Simulation summary

Cd6SSeTe4 (P3m1)
functional: PBEsol
remark: doubtful: the gap is so narrow that the bands may be inverted
me*: 0.05 m_0

AlCoLa2O6 (R-3)
functional: HSE12
calculated band gap Eg: 4.78 eV

PtTe2 (P63mc)
functional: SCAN
remark: doubtful: it includes the strain energy of another functional's geometry
formation energy from the elements: -0.54 eV atom⁻¹
observed: PtTe2 (P-3m1): formation enthalpy = -81 kJ/mol, or -0.28 eV/atom (powder, 298.15 K, calorimetry)

BiScY2S6 (C2/m)
functional: SevenNet-0 (machine-learned potential)
compression modulus: 63 GPa

MoNbAs4 (P2/m), +2.25% shear strain between [010] and [001]
functional: r2SCAN
mean distance to the closest neighbouring atom: 2.570 angstrom
minimum first-shell distance around Nb: 2.623 angstrom
first-shell Nb bond distance (max.): 3.376 angstrom

GaAsS4 (I-4), on the lattice of InAsS4
functional: PET-OMat-S (machine-learned potential)
second-order elastic constant C44: 14.05 GPa
Poisson's ratio from the Hill-averaged bulk and shear moduli: 0.158
polycrystalline P-wave velocity: 3.057 km s⁻¹
isotropic aggregate VS: 1.948 km s⁻¹
Debye temperature from elastic constants: 209.7 K

Ge2N2O (Cmc21)
functional: HSE06
calculated band gap Eg: 4.53 eV

LaCu3As2 (P-3m1)
functional: WC
reflectance at 589 nm: 51.72 %
optical constant n at 589 nm: 3.710
extinction coefficient at 589 nm: 2.925
optical constant n at 193 nm: 1.925
extinction coefficient at 193 nm: 2.343

Co2Y2Mg3 (C2/m), +3% biaxial strain in the (010) plane
functional: r2SCAN
volume per atom: 21.0 Å^3/atom

ordered MoS1.25Se0.5Te0.25 (P3m1)
functional: r2SCAN+D3(BJ)
formation energy from the elements: -0.85 eV atom⁻¹

C3H20Cl2N2O5Pt (P-1), at 1 GPa
functional: r2SCAN+D3(BJ)
first-shell Pt bond distance (max.): 2.583 angstrom

Co4Ni2MoNb (Cmmm)
functional: SevenNet-0 (machine-learned potential)
formation energy from the elements: -0.12 eV atom⁻¹

PdLa2 (R-3m)
functional: N12
formation energy from the elements: -0.36 eV atom⁻¹

A15 IrCr3, at 15 GPa
functional: r2SCAN
lattice constant a: 4.537 angstrom
crystal density: 12.38 g/cm³
mean distance to the closest neighbouring atom: 2.336 angstrom
minimum first-shell distance around Ir: 2.536 angstrom
first-shell Ir bond distance (max.): 2.536 angstrom
relative volume change: -4.360 %
observed: IrCr3 (A15, Pm-3n) at ambient pressure: a = 4.668 Å

CuPtBa2 (R3m), -1.5% biaxial strain in the (0001) plane
functional: PET-OMat-S (machine-learned potential)
strain energy: 4.026 meV/atom
average in-plane normal stress (+ tensile, − compressive): -1.143 GPa

C2N2S (Pbca), +1% biaxial strain in the (100) plane
functional: r2SCAN+D3(BJ)
lattice constant a: 6.513 angstrom
lattice parameter b: 12.37 angstrom
cell parameter along the c axis: 8.513 angstrom
crystal density: 1.629 g/cm³
mean distance to the closest neighbouring atom: 1.264 angstrom
minimum first-shell distance around N: 1.157 angstrom
observed: C2N2S (Pbca): a = 6.87, b = 12.84, c = 8.56 Å (diffraction, on the paper's own axes)

NbLi3S2Se2 (Cc), Cc order with 53% unlike pairs
functional: r2SCAN
remark: doubtful: a label or description may not fit the structure that was computed
relative energy E_rel (reference: Cmm2 ordering): 1.015 meV/atom

CrMo2S2Se4 (P3m1)
functional: rVV10
remark: not the ground state; doubtful
volume per atom: 20.3 Å^3/atom

C18H10Cl2O2S2 (P-1), -3.6% uniaxial strain along [100]
functional: HSE06+D3(BJ)
volume per atom: 10.9 Å^3/atom
observed: unstrained C18H10Cl2O2S2 (P-1): volume = 11.20 Å³/atom (130 K, diffraction)

NiFe5Cr (R3m)
functional: r2SCAN
remark: doubtful
average DOS within approximately ±0.2 eV of the Fermi level: 0.971 states/eV per atom
spin polarisation in the vicinity of the Fermi level: -43.97 %
largest atomic spin magnetic moment: 2.974 μB

hexagonal europium(III) chloride
functional: PBEsol
average DOS within approximately ±0.2 eV of the Fermi level: 2.167 states/eV per atom
spin polarisation in the vicinity of the Fermi level: 98.90 %
largest atomic spin magnetic moment: 6.158 μB

AuCs3Ge4 (Pmmn), +2.4% biaxial strain in the (001) plane, other dimensions held
functional: r2SCAN
strain energy: 3.660 meV/atom
average in-plane normal stress (+ tensile, − compressive): 0.758 GPa

ordered SrAuIn0.5Ga2.5 (C2), on the lattice of Sr2Zn2InGa5
functional: r2SCAN
mean distance to the closest neighbouring atom: 2.728 angstrom
average Au-site bond length (5 nearest neighbors): 2.628 angstrom

ScOs2 (Fd-3m)
functional: WC
average DOS within approximately ±0.2 eV of the Fermi level: 0.970 states/eV per atom